Computed values

ZrV2S2Se4 [C2/m] / BEEF-vdW / net moment 0.23 μB per atom
CaYSe2 [R-3m] / GGA-PBEsol / bulk modulus 68 GPa
Sc$_2$AsSe [Pmmn, no. 59] / PET-OMAD-S (machine-learned potential) / shear modulus (Hill average) 52.19 GPa / Young's modulus (Hill average) 130.0 GPa / Poisson's ratio (Hill average) 0.246 / longitudinal speed of sound in a polycrystal 5.495 km/s / transverse speed of sound in a polycrystal 3.191 km/s / elastic Debye temperature 390.0 K
Sn3Se4Te2 [P-3m1], +1.6% uniaxial strain along [11-20] / rVV10 (remark: doubtful: it relaxed to a cell whose proportions differ from the given one's by over 8%) / lowest optical phonon at the zone centre (negative if imaginary) 19.23 cm⁻¹
ZnHgSnGeP$_4$ [I-4, no. 82] / r²SCAN / hole mass (harmonic mean over directions) 0.164 m_e / highest zone-centre vibration of the computed cell 377.2 cm⁻¹ / energy of mixing from Hg2SnGeP4 and Zn2SnGeP4 in the I-4 structure -3.354 meV/atom
RbLiTeI$_6$ [P312, no. 149] / HISS / lowest optical phonon at the zone centre (negative if imaginary) 22.13 cm⁻¹
K2HfWO6 [Fm-3m] / HSE / energy of formation -2.58 eV per atom
Zr$_4$SiGe [Imma, no. 74] / GGA-PBEsol / elastic Debye temperature 371.2 K
SrPbO$_2$ [Pmc2$_1$, no. 26] / LDA / mean electron mass 0.33 electron masses
VIr$_3$ [P6$_3$/mmc, no. 194] / r²SCAN+rVV10 (remark: doubtful: it includes the strain energy of another functional's geometry) / energy of formation -0.55 eV per atom
2H-silicon carbide / LDA / volume 10.2 Å³ per atom [measured: volume = 10.34 Å³/atom (diffraction)]
Cu2AuAsSe4 [I-42m] / HSE / volume 22.8 Å³ per atom
MgLaZnIn$_2$ [I-4m2, no. 119] / PET-MAD-S 1.6 (machine-learned potential) / lowest optical phonon at the zone centre (negative if imaginary) 59.14 cm⁻¹
KZnHgGaSe4 [I-4] / HSE / density 5.012 g/cm³ / mean distance to the nearest neighbour 2.558 Å / lattice constant a 5.909 Å / lattice constant c 13.11 Å / mean distance from Zn to its 4 nearest neighbours 2.523 Å / mean distance from Hg to its 4 nearest neighbours 2.716 Å
LaPt3 [Pm-3m], on the lattice of LaSn3 / WC (remark: doubtful) / mean Fermi velocity 3.189 10⁵ m/s
CdZn3SeTe2S [Pm] / HSE / mean distance from Te to its 4 nearest neighbours 2.656 Å / mean distance from S to its 4 nearest neighbours 2.478 Å
PbSi$_5$C$_6$ [P31m, no. 157] / r²SCAN (remark: without LO-TO splitting) / top optical phonon 894 cm⁻¹
In$_3$GaP$_2$As$_2$ [Amm2, no. 38], sheared by +3.38% between the [100] and [010] axes / PET-MAD-S 1.6 (machine-learned potential) / lowest optical phonon at the zone centre (negative if imaginary) 47.39 cm⁻¹
Hg$_4$SiGe$_3$Te$_4$ [P3m1, no. 156] / rVV10 / volume 29.7 Å³ per atom
Cd$_2$SnGeP$_4$ [I-4, no. 82] / PET-MAD-S 1.6 (machine-learned potential) / volume 24.0 Å³ per atom
InAl$_3$N$_2$Sb$_2$ [R3m, no. 160] / HSE / lowest optical phonon at the zone centre (negative if imaginary) 35.70 cm⁻¹
Ra2LaPO6 [Fm-3m] / r²SCAN / static permittivity 22.5
Ti$_3$Mo$_3$N$_4$ [P4mm, no. 99] / PET-OMat-S (machine-learned potential) / lowest optical phonon at the zone centre (negative if imaginary) 73.47 cm⁻¹
NaZnSH [R-3m, no. 166], in the NaZnSeH lattice / DSH / calculated band gap 4.36 eV
AgAuCuSbSe$_4$ [P222, no. 16] / r²SCAN / volume 23.4 Å³ per atom
Cd$_4$Hg$_2$S$_3$Te$_2$Se [Cm, no. 8] / PET-OMAD-S (machine-learned potential) / bulk modulus 49 GPa
lutetium monoxide [P6$_3$/mmc, no. 194] / LAK / density of states within about 0.2 eV of the Fermi level 0.312 states/eV per atom / mean Fermi velocity 4.128 10⁵ m/s
K2Ag2SeTe [P-6m2] / GGA-PBEsol / energy of formation -0.62 eV per atom
HgZn$_3$SeTe$_3$ [P3m1, no. 156] / B1WC / volume 27.9 Å³ per atom
Ta4GaZnC2 [P-6m2] / r²SCAN+D3(BJ)-ATM+SOC / calculated band gap 0.00 eV
Al$_2$SeS [P2/m, no. 10] / r²SCAN (remark: doubtful: it includes the strain energy of another functional's geometry) / energy of formation -0.92 eV per atom
SrBe$_2$PAs [I4mm, no. 107] / GGA-PBEsol (remark: without LO-TO splitting) / top optical phonon 548 cm⁻¹